Li4Mo3O8 [Cm] was studied in r2SCAN meta-GGA, where its formation energy equals -2.20 eV per atom.

Within r2SCAN meta-GGA, Chevrel-phase YMo6S8 is found to have a formation energy of -1.06 eV per atom.

Within r2SCAN meta-GGA, Mg2AsI [R-3m] is found to have a formation energy of -0.86 eV per atom.

Ca2PdPb [Fm-3m] was studied in DFT (PBE), where its formation energy equals -0.54 eV per atom.

chalcopyrite ZnGeAs2 [I-42d] was studied in rev-vdW-DF2, where its formation energy equals -0.15 eV per atom. As measured, it has a formation enthalpy of -73.2 kJ/mol.

Within DFT (PBE), Zr5Ga3 [P6_3/mcm] is found to have a formation energy of -0.51 eV per atom.

V4B3C2 [Cmcm] was studied in DFT (PBE), where its formation energy equals -0.66 eV per atom.

Within DFT (PBE), lanthanum cobalt manganite [C2/m] is found to have a formation energy of -2.44 eV per atom.

Within r2SCAN meta-GGA, TiNb2Au [Ama2] is found to have a formation energy of -0.25 eV per atom.

RuAl6 [Cmcm] was studied in DFT (PBE), where its formation energy equals -0.32 eV per atom.

Mn2F5 [C2/c] was studied in PBE+U, where its formation energy equals -2.81 eV per atom.

Within r2SCAN+rVV10, Rb2Co2O5 [C2/m] is found to have a formation energy of -1.33 eV per atom.

Within r2SCAN meta-GGA, RuReO4 [P2_1] is found to have a formation energy of -1.43 eV per atom.

Within r2SCAN meta-GGA, Hf2Ru2Rh4B [I4/mmm] is found to have a formation energy of -0.76 eV per atom.

B2CN [P-4m2] was studied in r2SCAN meta-GGA, where its formation energy equals -0.41 eV per atom.

Within r2SCAN+rVV10, LiSnBr3 [R3c] is found to have a formation energy of -1.17 eV per atom.

LiMoCl4 [P2/c] was studied in r2SCAN+rVV10, where its formation energy equals -1.53 eV per atom.

CdNi3S4 [Pm-3n] was studied in r2SCAN meta-GGA, where its formation energy equals -0.33 eV per atom.

C3H6S4 [P1] was studied in r2SCAN+D4, where its formation energy equals -0.04 eV per atom.

Within r2SCAN+rVV10, scheelite-type sodium perrhenate is found to have a formation energy of -2.00 eV per atom. As measured, it has a formation enthalpy of -1057.1 kJ/mol (298 K).

CaCu2Ga [Pmma] was studied in r2SCAN meta-GGA, where its formation energy equals -0.28 eV per atom.

RbSbSe2 [C2/c] was studied in r2SCAN+rVV10, where its formation energy equals -0.80 eV per atom.

Ni8Sn [I4/mmm] was studied in r2SCAN meta-GGA, where its formation energy equals -0.01 eV per atom.

Ba2RhNbO6 [Fm-3m] was studied in r2SCANh, where its formation energy equals -2.71 eV per atom.

Cs3LaF6 [Fm-3m] was studied in r2SCAN meta-GGA, where its formation energy equals -3.46 eV per atom.

Within HSE06 hybrid DFT, LiV4O8 [P1] is found to have a formation energy of -2.51 eV per atom.

disodium sulfide [P6_3/mmc] was studied in r2SCAN+rVV10, where its formation energy equals -1.19 eV per atom. As measured, Na2S (Fm-3m) has a formation enthalpy of -365 kJ/mol (298 K, thermochemical tables).

K2VBr4F2 [I4/mmm] was studied in r2SCAN+U, where its formation energy equals -1.98 eV per atom.

Within HSE06 hybrid DFT, K2LiPS4 [P-42m] is found to have a formation energy of -1.07 eV per atom.

Within r2SCAN meta-GGA, LiBC2 [C2/m] is found to have a formation energy of -0.26 eV per atom.

LiSi2N3 [Cmc2_1] was studied in DFT (PBE), where its formation energy equals -1.12 eV per atom.

Ag3TeBr [R3] was studied in r2SCAN+rVV10, where its formation energy equals -0.20 eV per atom.